As measured, undoped SrTa2O6 (orthorhombic, Pnma) has a band gap of 4.4 eV. At the HISS level, Nb on the Ta site (Nb_Ta) in strontium metatantalate (space group P4/mmm) (on 1 of 8 sublattice sites) shows a calculated largest eigenvalue gap in the neighborhood of the Fermi level of 4.286 eV and a calculated electronic gap between occupied and empty levels of 4.286 eV.
Experimentally, undoped Ba3V2O8 (rhombohedral, R-3m) has an optical gap of 4.0 eV (fundamental absorption boundary, optical absorption). According to HSE, Ru on the vanadium site (Ru_V) in palmierite-type barium orthovanadate (on 1 of 8 sublattice sites) (remark: doubtful) has a calculated largest eigenvalue gap in the neighborhood of the Fermi level of 1.799 eV.
At the GGA-PBEsol level, MgZnMo₂N₄ (space group P3̄m1) shows a calculated largest eigenvalue gap in the neighborhood of the Fermi level of 0.650 eV and a calculated electronic gap between occupied and empty levels of 0.650 eV.
According to mTASK, Co2WSi3 (space group P-4m2) has a calculated largest eigenvalue gap in the neighborhood of the Fermi level of 0.374 eV and a calculated electronic gap between occupied and empty levels of 0.374 eV.
At the HISS level, HfH2Se2 (space group P-1) shows a calculated largest eigenvalue gap in the neighborhood of the Fermi level of 1.712 eV and a calculated electronic gap between occupied and empty levels of 1.712 eV.
According to GGA-PBEsol, neutral antisite Zn on the Ga sublattice (Zn_Ga) in ZnGaNO (space group Pmc2₁) (32-atom supercell) has a calculated largest eigenvalue gap in the neighborhood of the Fermi level of 1.112 eV and a calculated electronic gap between occupied and empty levels of 0.000 eV.
At the DD-RSH-CAM level, neutral interstitial S (Sᵢ) in Cd₂Zn₂S₃Se (space group Fmm2) (32-atom supercell) shows a calculated largest eigenvalue gap in the neighborhood of the Fermi level of 2.536 eV and a calculated electronic gap between occupied and empty levels of 2.536 eV.
At the r²SCAN level, Au substituting for Zr in Ruddlesden-Popper Ba2ZrO4 (space group I4/mmm) (1 in 5) shows a calculated largest eigenvalue gap in the neighborhood of the Fermi level of 1.655 eV and a calculated electronic gap between occupied and empty levels of 0.855 eV.
According to HSEsol, a neutral O-site vacancy (v_O) (site 3 of 4) in magnesium pyrovanadate (space group C2/c) (44-atom supercell) has a calculated largest eigenvalue gap in the neighborhood of the Fermi level of 2.173 eV, a calculated electronic gap between occupied and empty levels of 1.575 eV and a M_tot per cell of 2 Bohr magnetons.
According to r2SCAN50, Sn substituting for Si (site 3 of 5) in Ge2Si5 (space group C2/m) (1 in 30) has a calculated largest eigenvalue gap in the neighborhood of the Fermi level of 3.131 eV and a calculated electronic gap between occupied and empty levels of 3.131 eV.
According to HSE, Cd on the Al site (Cd_Al) in ScInAl₂N₄ (space group C2/m) (on 1 of 8 sublattice sites) has a calculated largest eigenvalue gap in the neighborhood of the Fermi level of 2.869 eV and a calculated electronic gap between occupied and empty levels of 0.000 eV.
At the HSE12 level, Ga on the Zn site (Ga_Zn) in silver zinc iodide (space group Pmn2₁) (on 1 of 4 sublattice sites) shows a calculated largest eigenvalue gap in the neighborhood of the Fermi level of 1.483 eV, a calculated electronic gap between occupied and empty levels of 1.016 eV, a M_tot per cell of 1 Bohr magnetons and a max. atomic spin moment ms of 0.283 Bohr magnetons.
When Cu2ZnSiSe4 (Pmn21) is measured, the band gap is 2.2 eV (orthorhombic, wurtzite-derived). At the HSE03 level, Cu2ZnSiSe4 (space group Pmn21) shows a calculated largest eigenvalue gap in the neighborhood of the Fermi level of 1.495 eV and a calculated electronic gap between occupied and empty levels of 1.495 eV.
According to GGA-PBEsol, SrAsH (space group P21/m) has a calculated largest eigenvalue gap in the neighborhood of the Fermi level of 0.336 eV and a calculated electronic gap between occupied and empty levels of 0.336 eV.
According to PBE0, MgZnSn3O8 (space group Cm) has a calculated largest eigenvalue gap in the neighborhood of the Fermi level of 4.432 eV and a calculated electronic gap between occupied and empty levels of 4.432 eV.
At the r²SCAN level, Zn on the Si site (Zn_Si) in Cu₂HgSiSe₄ (space group Pmn2₁) (on 1 of 4 sublattice sites) shows a calculated largest eigenvalue gap in the neighborhood of the Fermi level of 0.416 eV and a calculated electronic gap between occupied and empty levels of 0.000 eV.
At the GGA-PBEsol level, a neutral H interstitial in CsAgC2 (space group P42/mmc) (32-atom cell) shows a calculated largest eigenvalue gap in the neighborhood of the Fermi level of 1.940 eV and a calculated electronic gap between occupied and empty levels of 0.179 eV.
At the HSE level, a neutral In-on-Al antisite (site 2 of 2) in InGaAlP3 (space group Pm) (24-atom cell) shows a calculated largest eigenvalue gap in the neighborhood of the Fermi level of 2.150 eV and a calculated electronic gap between occupied and empty levels of 2.150 eV.
According to DFT-LDA, Cd on the Ga site (Cd_Ga) (site 4 of 5) in InGa₅P₄As₂ (space group Cm) (on 1 of 15 sublattice sites) has a calculated largest eigenvalue gap in the neighborhood of the Fermi level of 0.660 eV and a calculated electronic gap between occupied and empty levels of 0.000 eV.
According to HSE, neutral antisite Sn on the S sublattice (Sn_S) (4-fold site) in CaSn₂S₄ (space group Ama2) (28-atom supercell) has a calculated largest eigenvalue gap in the neighborhood of the Fermi level of 1.369 eV and a calculated electronic gap between occupied and empty levels of 1.369 eV.
According to GW (G₀W₀@HSE06), YTiNO₂ (space group I2₁2₁2₁) has a calculated largest eigenvalue gap in the neighborhood of the Fermi level of 2.576 eV and a calculated electronic gap between occupied and empty levels of 2.576 eV.
According to mTASK, Sn on the Sb site (Sn_Sb) (site 1 of 2) in Al₂AsSb (space group Pmm2) (on 1 of 12 sublattice sites) has a calculated largest eigenvalue gap in the neighborhood of the Fermi level of 1.387 eV and a calculated electronic gap between occupied and empty levels of 0.000 eV.
According to HSE, Ga on the Si site (Ga_Si) in MgCu₂SiS₂Se₂ (space group Fmm2) (on 1 of 4 sublattice sites) (remark: doubtful: the run may have ended in a false, metastable or unconverged electronic or spin state) has a calculated largest eigenvalue gap in the neighborhood of the Fermi level of 2.154 eV.
At the HSE level, Te on the Cl site (Te_Cl) in a sheet of HfS₂Cl₂ (on 1 of 12 sublattice sites) shows a calculated largest eigenvalue gap in the neighborhood of the Fermi level of 1.650 eV, a calculated electronic gap between occupied and empty levels of 1.650 eV, a M_tot per cell of 1 Bohr magnetons and a max. atomic spin moment ms of 0.590 Bohr magnetons.
According to HSE, a neutral Al-site vacancy (V_Al) (next to 2 As and 2 Sb) in Al₄As₃Sb (space group I2₁2₁2₁) (32-atom supercell) has a calculated largest eigenvalue gap in the neighborhood of the Fermi level of 0.873 eV and a calculated electronic gap between occupied and empty levels of 0.000 eV.
At the HSE12s level, Sr₃Cr₂O₈ (space group C2) (remark: doubtful) shows a calculated largest eigenvalue gap in the neighborhood of the Fermi level of 2.939 eV.
According to evGW@r2SCAN, Rb₂ZnAsH (space group P2₁/m) has a calculated largest eigenvalue gap in the neighborhood of the Fermi level of 3.095 eV and a calculated electronic gap between occupied and empty levels of 3.095 eV.
According to HSE, Ga on the Zn site (Ga_Zn) in Cu₂ZnSiSSe₃ (space group Cm) (on 1 of 4 sublattice sites) has a calculated largest eigenvalue gap in the neighborhood of the Fermi level of 0.985 eV and a calculated electronic gap between occupied and empty levels of 0.000 eV.
According to r²SCAN, Cu on the Cd site (Cu_Cd) in Pb₃CdSSe₃ (space group P1) (on 1 of 4 sublattice sites) has a calculated largest eigenvalue gap in the neighborhood of the Fermi level of 1.037 eV and a calculated electronic gap between occupied and empty levels of 0.000 eV.
In the lab, GaS (3-layer polytype, R-3m) shows a band gap of 2.55 eV (film, room-temperature photoluminescence). At the r2SCAN+rVV10 level, Ni on the S site (Ni_S) in gallium monosulfide (space group R3̄m) (on 1 of 14 sublattice sites) shows a calculated largest eigenvalue gap in the neighborhood of the Fermi level of 1.234 eV and a calculated electronic gap between occupied and empty levels of 1.234 eV.
According to GGA-PBEsol, Zn₃S₂Te (space group Imm2) has a calculated largest eigenvalue gap in the neighborhood of the Fermi level of 1.139 eV and a calculated electronic gap between occupied and empty levels of 1.139 eV.
At the B3LYP level, neutral antisite Ti on the Sn sublattice (Ti_Sn) in Ba₂TiSnO₆ (space group Fm3̄m) (40-atom supercell) shows a calculated largest eigenvalue gap in the neighborhood of the Fermi level of 4.703 eV and a calculated electronic gap between occupied and empty levels of 4.703 eV.